Compound, Symmetry, Case, Method, Remark, Result, observed
tetragonal BaCuFSe, P4/nmm, "(1 0 0) slab, 8.3 Å film", HISS+SOC, -, ionization energy 4.41 eV, "BaCuFSe (P4/nmm): ionisation energy = 5.17 eV (film, XPS/UPS)"
orthorhombic P, Amm2, "neutral Va_{P} (site 1 of 4), 24-atom cell, from the pure elements", DFT-LDA, doubtful: it includes the strain energy of another functional's geometry, defect formation enthalpy ΔHf 0.77 eV, -